layered hexagonal AlN(10-10) surface (P63/mmc), slab thickness = 5.7 Å by HSE06@PBE => calculated minimum direct band gap 2.870 eV [measured: AlN (F-43m): smallest direct gap = 5.93 eV (film, spectroscopic ellipsometry)]
ordered InSe0.5S0.5 (P63mc), 2D sheet, 1-layer by PBE+D3(BJ) (remark: doubtful) => ionization potential (IP) 6.3 eV
PbCdTe2 (R3m), 2D sheet, 2-layer-thick film by HSE06@PBE (remark: doubtful) => ionization potential (IP) 5.7 eV
CuPt-ordered In0.5Ga0.5As, Sn_As center (next to 1 Ga and 3 In), 1 in every 14 substituted by DFT (r2SCAN) => calculated largest gap near E_F 0.206 eV, calculated highest occupied to lowest unoccupied eigenvalue gap 0.000 eV [measured: In0.5Ga0.5As (alloy, F-43m): band gap = 0.72 eV (polycrystal, 300 K, direct, n = 5e16 to 2.5e18 cm-3, photoconductivity)]
In2GaN3 (Cm) by PET-OMat-S (machine-learned potential) => G_H 67.33 GPa, VRH Young's modulus 172.7 GPa, Poisson's ratio ν_H in the Hill approximation 0.282, empirical-model Hv 10.17 GPa, longitudinal wave velocity of the polycrystalline aggregate 5.843 km/s, isotropic aggregate V_S 3.219 km/s
Nb2Mo2Se6TeS (P3m1) by PBE+D3(BJ) => D(E) averaged from about 0.4 eV below to about 0.4 eV above E_F 0.447 states/eV per atom
PdSb2(001) surface (C2/c), slab thickness = 12.0 Å by DFT-PBEsol => work function 4.5 eV
In2GaAl2As5 (Cm) by PBE0@PBE => calculated largest gap near E_F 1.561 eV, calculated highest occupied to lowest unoccupied eigenvalue gap 1.561 eV
ordered Ta0.5Nb0.5Sb (Imm2) by DFT (r2SCAN) (remark: doubtful: it includes the strain energy of another functional's geometry) => ΔE_f -0.1 eV/atom
SrSnO3 (R-3), Sn-site vanadium, 1 in every 6 substituted by AM05 => total spin moment per cell 1 Bohr magnetons, maximum site-projected spin moment 0.907 Bohr magnetons
Ga4Se3S (P3m1), neutral Se vacancy (site 1 of 3), 32-atom cell by HSE06@PBE => calculated largest gap near E_F 0.802 eV, calculated highest occupied to lowest unoccupied eigenvalue gap 0.802 eV
Ga2Al2NP3 (Cm) by DFT (LDA) (remark: doubtful: it includes the strain energy of another functional's geometry) => ΔE_f -0.6 eV/atom
TiWAl6 (P4/mmm), Nb_Ti center, 1 in every 4 substituted by DFT-PBE => unit cell dimension a 3.822 Å, unit-cell edge length c 8.454 Å, mean dopant-site bond length (CN = 12) 2.812 Å, per-atom volume change ΔV/V_0 0.205 %
Zr2NbMn8Al (P3m1) by DFT-PBE => atomic volume 13 Å³/atom
ordered In0.5Ga0.5Sb(11-20) surface (P3m1), slab thickness = 6.8 Å by DFT-PBE => E_surf 0.3 J m-2
TiHf2NbC4 (P-1) by DFT (r2SCAN) => unit cell dimension a 3.200 Å, b 5.540 Å, unit-cell edge length c 5.543 Å
α-NaAlO2, neutral v_Al center, biaxial ε_∥ = +1.2%, (0001) plane in the ordered lattice's basis, cell size 28 atoms, μ_i at pure-element values by PBE+rVV10L (remark: doubtful: it includes the strain energy of another functional's geometry) => ΔE_f 11.3 eV
Sr3P4(010) surface (Fdd2), slab thickness = 8.6 Å by HSE06@PBE => ionization potential (IP) 3.5 eV
Cs2PtCl3Br3 (R3m) by HSE06@PBE => calculated energy gap 2.9 eV
CdSiCTe (P3m1) by DFT-PBE (remark: doubtful: it includes the strain energy of another functional's geometry) => ΔE_f 0.7 eV/atom
BiSbSe2Te (R3m) by PBE+D3(BJ) => ΔE_f -0.2 eV/atom
KFe2As2 (I4/mmm), (101) surface, 7.2 Å film by DFT (LDA) (remark: doubtful: it includes the strain energy of another functional's geometry) => E_surf 1.2 J m-2
ordered Zr0.5Ti0.5N(110) surface (P4/mmm), slab thickness = 6.7 Å by DFT-PBE => D(E) averaged from about 0.2 eV below to about 0.2 eV above E_F 0.440 states/eV per atom
Si3C (P3m1), neutral C_i center, 36 atoms/cell by DFT-PBEsol => D(E) averaged from about 0.4 eV below to about 0.4 eV above E_F 0.218 states/eV per atom
Sc2LaAlO6 (R3) by DFT-PBE => unit cell dimension a 5.425 Å, unit-cell edge length c 14.45 Å
NaAg2 (P6/mmm), In_Ag center, 1 in every 18 substituted by DFT-PBEsol => unit cell dimension a 4.872 Å, unit-cell edge length c 2.811 Å, mean dopant-site bond length (CN = 11) 3.032 Å, per-atom volume change ΔV/V_0 1.049 %
Sb2Te3 (R-3m), 2D sheet, 3-layer-thick film by DFT (LDA) => ionization potential (IP) 4.9 eV
zinc-blende GeC, As_C center, 1 in every 16 substituted by SevenNet-0 (machine-learned potential) => energy of substitution 0.8 eV
Mn2GaB (Pmn21) by SevenNet-l3i5 (machine-learned potential) => atomic volume 11 Å³/atom
ordered Ti0.5Zr0.5(100) surface (Pmmn), slab thickness = 6.1 Å by DFT-PBEsol => mean distance to the closest neighbouring atom 2.820 Å, separation of the film's two opposite outermost atomic planes 4.622 Å, shortest interatomic contact 2.753 Å
CdSnCl4 (C2/m), 2D sheet, 2-layer-thick film by rev-vdW-DF2 => electron affinity (EA) 4.0 eV
perovskite KNiF3, Cd_Ni center, 1 in every 6 substituted by DFT-PBEsol => total spin moment per cell 1.998 Bohr magnetons, maximum site-projected spin moment 1.615 Bohr magnetons